At the HSE06 level, langasite-type BNGS shows a computed minimum vertical gap between the valence and conduction bands of 5.31 eV and a computed fundamental gap including spin–orbit effects of 5.21 eV.
At the GW (G0W0@HSE06) level, beta-tin(II) selenide in Cmcm shows a computed minimum vertical gap between the valence and conduction bands of 0.94 eV, a quasiparticle weight at the valence band maximum of 0.79, a quasi-particle pole strength at the conduction band bottom of 0.79, a computed fundamental gap including spin–orbit effects of 0.69 eV and a computed direct gap Eg,dir with spin-orbit coupling included of 0.89 eV. Experimentally, SnSe (Pnma) has a band gap of 0.91 eV (300 K, optical absorption edge). Experimentally, SnSe (orthorhombic layered Pmcn, Pnma) has a smallest direct gap of 1.05 eV (300 K, polarised white-light reflection/transmission).
At the GW (G0W0@r2SCAN) level, Li2MnBr4 in Cmmm shows a computed minimum vertical gap between the valence and conduction bands of 5.66 eV, a computed fundamental gap including spin–orbit effects of 5.63 eV, a quasiparticle weight at the valence band maximum of 0.79 and a quasi-particle pole strength at the conduction band bottom of 0.74.
According to HSE06, C15H14CoN2O4 in P-1 has a computed minimum vertical gap between the valence and conduction bands of 3.06 eV.
According to HSE06, monoclinic YGaF6 in C2/m has a computed minimum vertical gap between the valence and conduction bands of 8.60 eV and a computed fundamental gap including spin–orbit effects of 8.52 eV.
At the HSE06 level, trigonal Cs3SrCd2Cl9 in P-3m1 shows a computed minimum vertical gap between the valence and conduction bands of 4.63 eV and a computed fundamental gap including spin–orbit effects of 4.60 eV.
According to HSE06, monoclinic NaAgV2O4F4 in P2/c has a computed minimum vertical gap between the valence and conduction bands of 3.15 eV and a computed fundamental gap including spin–orbit effects of 3.07 eV.
According to GW (G0W0@r2SCAN), CoB4O7 in Cmcm has a computed minimum vertical gap between the valence and conduction bands of 5.40 eV, a computed fundamental gap including spin–orbit effects of 5.36 eV, a quasiparticle weight at the valence band maximum of 0.74 and a quasi-particle pole strength at the conduction band bottom of 0.74.
At the HSE06 level, triclinic C4H10BClN2O in P-1 shows a computed minimum vertical gap between the valence and conduction bands of 6.97 eV and a computed fundamental gap including spin–orbit effects of 6.86 eV.
At the HSE06 level, tetragonal barium manganese fluoride in I41/amd shows a computed minimum vertical gap between the valence and conduction bands of 5.15 eV.
At the GW (G0W0@r2SCAN) level, orthorhombic Ca2PO3N in Pnma shows a computed minimum vertical gap between the valence and conduction bands of 6.57 eV, a quasiparticle weight at the valence band maximum of 0.80 and a quasi-particle pole strength at the conduction band bottom of 0.85.
At the HSE06 level, trigonal AgPtPuO6 in P-31c shows a computed minimum vertical gap between the valence and conduction bands of 0.99 eV.
According to HSE06, BaBe2(BO3)2 in C2/c has a computed minimum vertical gap between the valence and conduction bands of 7.58 eV and a computed fundamental gap including spin–orbit effects of 7.44 eV.
According to HSE06, orthorhombic BiN2F5 in Immm has a computed minimum vertical gap between the valence and conduction bands of 4.62 eV, a computed fundamental gap including spin–orbit effects of 4.46 eV and a computed direct gap Eg,dir with spin-orbit coupling included of 4.67 eV.
At the HSE06 level, monoclinic Na2AcNpO6 in P21/c shows a computed minimum vertical gap between the valence and conduction bands of 3.12 eV, a computed fundamental gap including spin–orbit effects of 2.57 eV and a computed direct gap Eg,dir with spin-orbit coupling included of 2.62 eV.
At the HSE06 level, monoclinic LaCl2F in C2/c shows a computed minimum vertical gap between the valence and conduction bands of 6.52 eV and a computed fundamental gap including spin–orbit effects of 6.45 eV.
According to HSE06, tetragonal K3MnH5 in I4/mcm has a computed minimum vertical gap between the valence and conduction bands of 4.16 eV.
At the HSE06 level, CsHgCl2 in I4/mmm shows a computed minimum vertical gap between the valence and conduction bands of 0.09 eV, a computed fundamental gap including spin–orbit effects of 0.09 eV and a computed direct gap Eg,dir with spin-orbit coupling included of 0.09 eV.
At the r²SCAN level, cubic Sr2TiSnO6 in Fm-3m shows a computed minimum vertical gap between the valence and conduction bands of 3.59 eV and a computed fundamental gap including spin–orbit effects of 3.57 eV.
At the HSE06 level, tetragonal BiMnO4 in I41/amd shows a computed minimum vertical gap between the valence and conduction bands of 0.67 eV.
At the r2SCAN+U level, orthorhombic Ce2NCl2F in Ibam shows a computed minimum vertical gap between the valence and conduction bands of 1.39 eV.
According to r2SCAN+U, MgMn2V2O8 in Amm2 has a computed minimum vertical gap between the valence and conduction bands of 2.49 eV.
According to HSE06, monoclinic ordered Cs0.5Li0.5Cl in C2/c has a computed minimum vertical gap between the valence and conduction bands of 6.67 eV and a computed fundamental gap including spin–orbit effects of 6.64 eV.
According to HSE06, monoclinic K3NpSb2Se6 in C2/m has a computed minimum vertical gap between the valence and conduction bands of 2.00 eV.
According to HSE06, ZnCoF4 in C2/c has a computed minimum vertical gap between the valence and conduction bands of 4.97 eV.
At the HSE06 level, rhombohedral CsTlO2 in R-3m shows a computed minimum vertical gap between the valence and conduction bands of 2.28 eV, a computed fundamental gap including spin–orbit effects of 2.09 eV and a computed direct gap Eg,dir with spin-orbit coupling included of 2.24 eV.
According to r2SCAN+U+rVV10, monoclinic CsPbVBr6 in C2 has a computed minimum vertical gap between the valence and conduction bands of 1.12 eV and a computed fundamental gap including spin–orbit effects of 1.10 eV.
According to HSE06, orthorhombic NaCuCo2F8 in Cmmm has a computed minimum vertical gap between the valence and conduction bands of 0.52 eV.
According to HSE06, orthorhombic Sr2AlSbS5 in Cmc21 has a computed minimum vertical gap between the valence and conduction bands of 2.50 eV, a computed fundamental gap including spin–orbit effects of 2.28 eV and a computed direct gap Eg,dir with spin-orbit coupling included of 2.44 eV.
According to HSE06, tetragonal BNN in P4bm has a computed minimum vertical gap between the valence and conduction bands of 4.06 eV and a computed fundamental gap including spin–orbit effects of 4.01 eV. Experiment gives NaBa2Nb5O15 (Cmm2) a smallest direct gap of 3.65 eV (single crystal, undoped polydomain crystal, grown from Na-poor composition, optical absorption) and a band gap of 3.47 eV (single crystal, indirect, undoped polydomain crystal, grown from Na-poor composition, optical absorption).
According to HSE06, orthorhombic Ba2CdTe3 in Pnma has a computed minimum vertical gap between the valence and conduction bands of 2.16 eV, a computed fundamental gap including spin–orbit effects of 1.90 eV and a computed direct gap Eg,dir with spin-orbit coupling included of 1.90 eV.
At the HSE06 level, tetragonal SrCdAsF in P4/nmm shows a computed minimum vertical gap between the valence and conduction bands of 1.63 eV and a computed fundamental gap including spin–orbit effects of 1.55 eV.